Computed values

1. In2Rh (Pnma): HSE06 density of states within about 0.4 eV of the Fermi level 0.300 states/eV per atom, energy relative to the Fm-3m structure -43.63 meV/atom
2. Ga4ZnLiCo6 (I4/mmm), +1% biaxial (100) strain at constant perpendicular cell length: r²SCAN+SOC density of states within about 0.4 eV of the Fermi level 0.674 states/eV per atom
3. CuRb2Po2 (Ibam), under biaxial strain of +0.5% in the (001) plane: LDA density of states within about 0.2 eV of the Fermi level 0.907 states/eV per atom
4. In2H2FBr3 (P3m1): rev-vdW-DF2 volume 18.7 Å³ per atom
5. In4AgTa5 (P4/mmm): MGGAC calculated band gap 0.00 eV
6. CdCaBaP2 (Cmc21): B1WC calculated smallest direct gap 1.792 eV
7. C7H7ClO4 (P-1), at a pressure of 1 GPa: LDA calculated smallest direct gap 2.666 eV
8. CO2 (P42/mnm), at 2 GPa: LDA volume 10.9 Å³ per atom [lab value: CO2 (Pa-3) at ambient pressure: volume = 14.82 Å³/atom (150 K, diffraction)]
9. BAl3P2As2 (Cmm2): HSE12s calculated smallest direct gap 1.513 eV
10. ordered Mg0.2Hg0.8S (P3m1), under uniaxial strain of -1% in the [1-100] direction: HSE06 calculated smallest direct gap 0.729 eV
11. Bi2SnHg (Fm-3m), at a pressure of 4.5 GPa: WC (remark: doubtful) density of states within about 0.2 eV of the Fermi level 0.638 states/eV per atom, mean Fermi velocity 8.481 10⁵ m/s
12. MoAg (R-3m): PBEsol volume 15.8 Å³ per atom
13. LiNbO3-type ZnGeO3, at a pressure of 3 GPa: HSE06 mean electron mass 0.27 electron masses
14. Zr2CaBaO6 (Amm2): SCAN energy of formation -3.61 eV per atom
15. Ne (Fm-3m), at a pressure of 4.5 GPa: LDA (remark: doubtful) hole mass (harmonic mean over directions) 3.454 m_e
16. ordered Cs0.5Rb0.5F2 (Cmmm): PET-MAD-S 1.6 (machine-learned potential) volume 20.5 Å³ per atom
17. V2HfN (Cmmm): PBEsol+SOC density of states within about 0.2 eV of the Fermi level 1.042 states/eV per atom
18. Au2Cu2Ni5 (Immm), under biaxial strain of +2% in the (001) plane: PBEsol density of states within about 0.2 eV of the Fermi level 1.406 states/eV per atom, spin polarisation near the Fermi level -61.92 %, largest spin moment on one atom 0.366 μB, mean in-plane stress, positive in tension 6.117 GPa
19. ScBa3O (Pm-3m): MACE-MPA-0 (machine-learned potential) shear modulus (Hill average) 13.05 GPa, Young's modulus (Hill average) 33.00 GPa, elastic constant C11 35.68 GPa, elastic constant C12 17.22 GPa, elastic constant C44 16.45 GPa, Poisson's ratio (Hill average) 0.265
20. TiTaSi (P-62m): r2SCAN volume 15.7 Å³ per atom
21. ZnHg2Cd3S6 (P3m1): r2SCAN volume 24.7 Å³ per atom
22. HgSn5Se6 (C2/m): r2SCAN mean distance from the Hg site to its 6 nearest neighbours 3.007 Å
23. CuAgAsO3 (Pc): HSE06 (remark: doubtful) hole mass (harmonic mean over directions) 2.546 m_e
24. Cu3LaO4 (Pm-3n): PBEsol (remark: without LO-TO splitting) top optical phonon 553 cm⁻¹
25. SnMg2Rb4Si (Amm2): PBEsol+D3(BJ) energy of formation -0.13 eV per atom
26. WCu2O5 (C2/m): r2SCAN calculated band gap 0.00 eV
27. ZnPtCoTi (F-43m): GAM (remark: not the ground state) energy of formation -0.41 eV per atom
28. AgNa2PS4 (I-4): LAK calculated smallest direct gap 2.425 eV
29. SbSe2 (C2/m): PBEsol+D3(BJ) volume 24.2 Å³ per atom
30. C4H10Cl2N10Zn (C2/c), at 8 GPa: r²SCAN+rVV10 lattice constant a 11.99 Å, lattice constant b 8.694 Å, lattice constant c 10.13 Å, density 2.429 g/cm³, mean distance to the nearest neighbour 1.240 Å, shortest distance from Zn to its first shell of neighbours 1.957 Å [lab value: C4H10Cl2N10Zn (C2/c): a = 13.358, b = 9.694, c = 10.999 Å (single crystal, 120 K, single-crystal X-ray diffraction, on the paper's own axes)]
31. ordered K0.6Na0.4Br (I4/mmm): HSEsol calculated smallest direct gap 5.152 eV
32. chalcopyrite CuBSe2: r2SCAN calculated band gap 1.72 eV